Computed values

crystal  symmetry  case  theory  remark  result  observed
SbAsFeGaO6  R3  1 + 1 superlattice  r2SCAN meta-GGA  not the ground state  largest single-site spin moment (m$_{max}$) 4.076 μ_B  -
Fe$_{2}$Pt$_{4}$CuNi  No. 123  SL with (m, n) = (1, 1)  MACE-MPA-0 (machine-learned potential)  not the ground state  bulk elastic modulus 215 GPa  -
KTlOSe  No. 25  -  DFT (PBEsol)  -  electronic DOS in a window of about ±0.4 eV centered on the Fermi energy 0.251 states/eV per atom  -
Ga$_{2}$SeS  -  2D sheet, bilayer, one layer rotated by 180°, Se directly above Ga  optB88-vdW  doubtful  EA 4.7 eV  -
1T-titanium diselenide  -  -  DFT-LDA  -  mean atomic volume 20 Å3/atom  volume = 21.60 Å³/atom (diffraction)
SnSeTe  -  sheet, two layers, turned 180°, Te over Sn  DFT (PBE)  -  electronic DOS in a window of about ±0.2 eV centered on the Fermi energy 0.312 states/eV per atom  -
Hf$_{2}$Ti$_{2}$CN  No. 3  SL with (m, n) = (2, 2)  DFT (PBEsol)  -  mean atomic volume 14 Å3/atom  -
MgHgTe2  P3m1  -  DFT (PBEsol)  -  E$_{form}$ -0.5 eV per atom  -
Zr4H7O  P-43m  -  DFT (PBE)  -  E$_{form}$ -0.9 eV per atom  -
Pt$_{3}$Se$_{4}$Te$_{2}$  -  2D sheet, bilayer, parallel stacking, Se over Pt  DFT-LDA  doubtful  electronic DOS in a window of about ±0.2 eV centered on the Fermi energy 0.278 states/eV per atom  -
rock-salt strontium sulfide  No. 225  -  DFT-LDA  -  reciprocal of the direction-averaged inverse hole effective mass 0.481 m0  -
PdPtSi$_{2}$  No. 11  SL with (m, n) = (1, 1)  DFT (PBEsol)  -  ρ 10.08 g/cc; average nearest-neighbor distance 2.425 Å; lattice parameter a 5.544 Å; lattice parameter b 3.555 Å; unit-cell edge length c 5.978 Å; β (conventional cell) 90.12 deg  -
HfZr$_{2}$MoC$_{4}$  No. 8  -  SCAN  doubtful: it includes the strain energy of another functional's geometry  E$_{form}$ -0.3 eV per atom  -
In$_{3}$AlP$_{4}$  No. 38  -  DFT (PBE)  -  mean atomic volume 25 Å3/atom  -
hafnium disulfide (HfS$_{2}$)  -  2D sheet, bilayer, one layer rotated by 180°, S directly above Hf  HSE06@PBE  -  theoretical lowest direct band-gap energy E$_{dir}$ 3.080 eV  -
cubic strontium hafnate  No. 221  -  RPBE  -  theoretical band gap 3.9 eV  band gap = 6.1 eV (cubic perovskite)